We ran DFT (PBEsol) on NaInAsH (P63mc) and found that its elastic Debye temperature is 255.6 K.
We ran DFT (PBEsol) on TaRuCo2 (P4/mmm, no. 123) (+2.4% uniaxial strain along [100], other dimensions held) and found that its density of states within about 0.2 eV of the Fermi level is 1.067 states/eV per atom, its mean Fermi velocity is 3.118 10⁵ m/s, its energy relative to the unstrained cell is 8.558 meV/atom and its uniaxial stress, positive in tension is 9.070 GPa.
We ran OFR2 on Au2Si (Fm-3m) and found that its density of states within about 0.2 eV of the Fermi level is 0.360 states/eV per atom and its mean Fermi velocity is 11.62 10⁵ m/s.
When ZrIr8 (I4/mmm, no. 139) is calculated with DFT (PBEsol), the density of states within about 0.2 eV of the Fermi level is 1.096 states/eV per atom.
We ran MACE-MPA-0 (machine-learned potential) on CaPt2GeSi (P4/nmm, no. 129) and found that its elastic constant C11 is 151.4 GPa, its elastic constant C12 is 57.08 GPa, its elastic constant C13 is 103.5 GPa, its elastic constant C33 is 161.3 GPa and its elastic constant C44 is 27.82 GPa.
When ScTiN2 (P4/mmm, no. 123) (on the lattice of ScZrN2) is calculated with DFT (r2SCAN), the mean distance to the nearest neighbour is 2.270 Å and the mean distance from the Ti site to its 6 nearest neighbours is 2.273 Å.
We ran rMGGAC on Cs2AlGaC4O12 (P-1, no. 2) and found that its onset of strong absorption (10 per μm) is 6.341 eV, its reflectance at 589 nm is 5.789 %, its refractive index at 589 nm is 1.634, its extinction coefficient at 589 nm is 0.000, its refractive index at 193 nm is 1.981 and its extinction coefficient at 193 nm is 0.172.
When Pb2CaB6O12 (R-3, no. 148) is calculated with DFT-LDA, the calculated smallest direct gap is 4.275 eV.
When Sn3Ge3Cl16 (P1) (+4.5% uniaxial strain along [100], other dimensions held) is calculated with rVV10 (remark: doubtful), the mean electron mass is 1.83 m_e.
We ran PET-OMat-S (machine-learned potential) on BaAg2PbSi (I4mm, no. 107) and found that its shear modulus (Hill average) is 21.82 GPa, its Young's modulus (Hill average) is 57.03 GPa, its elastic constant C11 is 85.08 GPa, its elastic constant C12 is 22.39 GPa, its elastic constant C13 is 40.94 GPa and its elastic constant C33 is 63.34 GPa.
When In4GaAs3Sb2 (Imm2, no. 44) (+2.25% biaxial strain in the (010) plane) is calculated with DFT (r2SCAN), the calculated band gap is 0.00 eV.
When CdHgSTe (P3m1, no. 156) is calculated with DFT (PBEsol), the lowest optical phonon at the zone centre (negative if imaginary) is 23.76 cm⁻¹.
We ran hybrid DFT (HSE06) on Mg2NiO4 (Cmmm, no. 65) and found that its calculated band gap is 2.92 eV.
We ran DFT (PBEsol) on wurtzite MnTe (P63mc, no. 186) (remark: not the ground state) and found that its volume is 30.6 Å³/atom. In experiments on MnTe (P63/mmc), the volume is 25.08 Å³/atom (diffraction).
When BiInF6 (P3, no. 143) is calculated with DFT (PBEsol) (remark: doubtful: it relaxed to a cell whose proportions differ from the given one's by over 8%), the mean electron mass is 0.80 m_e.
When In2SnS (I-42d, no. 122) (+3% biaxial strain in the (001) plane) is calculated with WC, the volume is 31.8 Å³/atom.
When Cd2MgSe3 (Immm, no. 71) is calculated with hybrid DFT (HSE06), the volume is 22.2 Å³/atom.
We ran hybrid DFT (HSE06) on MoN (P63/mmc, no. 194) (+4.5% shear strain between [0001] and [11-20]) and found that its calculated band gap is 0.00 eV. Measurements on unstrained MoN (P63mc) find a band gap of 0 eV (a metal, no gap).
We ran HSE06+D3 on N3Cl (Cmc21, no. 36) (at 4 GPa) and found that its lattice constant a is 5.314 Å, its lattice constant b is 11.21 Å, its lattice constant c is 3.856 Å, its density is 2.240 g/cm³, its mean distance to the nearest neighbour is 1.301 Å and its shortest distance from Cl to its first shell of neighbours is 1.713 Å.
We ran PET-OMat-S (machine-learned potential) on Sc6AlN7 (I4/mmm, no. 139) (remark: without LO-TO splitting) and found that its top optical phonon is 762 cm-1.
When cubic TiS2 (+1.12% shear strain between [001] and [110]) is calculated with GFN1-xTB (tight binding), the calculated band gap is 0.25 eV. Experimentally, unstrained TiS2 (P-3m1) has a band gap of 0.2 eV (approximate, degenerate semiconductor).
When HfZr3Mo2Ge4 (Amm2, no. 38) is calculated with DFT (PBEsol), the density of states within about 0.2 eV of the Fermi level is 0.324 states/eV per atom.
When V2AlC (R3m, no. 160) is calculated with vdW-DF-cx, the density of states within about 0.2 eV of the Fermi level is 0.535 states/eV per atom and the mean Fermi velocity is 3.220 10⁵ m/s.
We ran SevenNet-0 (machine-learned potential) on BaTiRuO6 (P-31m, no. 162) and found that its bulk modulus is 69 GPa.
We ran DFT (PBEsol) on FePt2Ga (I4/mmm, no. 139) (+2% uniaxial strain along [001]) (remark: doubtful: differences from other cells or methods may come from unequal k-meshes, smearings or other settings) and found that its magnetocrystalline anisotropy (positive for an easy axis) is -0.612 meV/atom and its magnetocrystalline anisotropy per volume (positive for an easy axis) is -6.996 MJ/m³.
We ran DFT-LDA on gamma-GeTe (Pnma, no. 62) (at 1 GPa) (remark: doubtful: the cell's symmetry or starting geometry may have kept it from a lower structure) and found that its onset of strong absorption (10 per μm) is 0.544 eV, its reflectance at 589 nm is 81.05 %, its refractive index at 589 nm is 2.731, its extinction coefficient at 589 nm is 6.611, its refractive index at 193 nm is 1.714 and its extinction coefficient at 193 nm is 2.156. Experiment gives GeTe (distorted rock-salt, R3m) at ambient pressure a refractive index of 6 (electronic part, low-frequency (long-wavelength) limit).
We ran DFT (r2SCAN) on BaSr3Zr4O12 (P-42m, no. 111) (+1% biaxial strain in the (001) plane, other dimensions held) and found that its energy relative to the unstrained cell is 2.916 meV/atom and its mean in-plane stress, positive in tension is 3.309 GPa.
We ran DFT (r2SCAN) on Mg3MoO6 (C2/m, no. 12) and found that its energy of formation is -2.62 eV/atom.
When NaVS2 (R3m) (-2% uniaxial strain along [11-20]) is calculated with DFT (r2SCAN) (remark: not the ground state), the spin polarisation near the Fermi level is 100 %.
When NiAuPd3Ga (P-6m2, no. 187) is calculated with AM05, the density of states within about 0.2 eV of the Fermi level is 0.581 states/eV per atom.
When RbBaHgBi (F-43m, no. 216) is calculated with optB88-vdW, the energy of formation is -0.68 eV/atom.
When HfZr6In (Amm2, no. 38) (-0.8% uniaxial strain along [001]) is calculated with DFT (r2SCAN), the lattice constant a is 8.970 Å, the lattice constant b is 6.410 Å, the lattice constant c is 19.04 Å, the density is 7.651 g/cm³, the mean distance to the nearest neighbour is 3.137 Å and the shortest distance from Zr to its first shell of neighbours is 3.092 Å.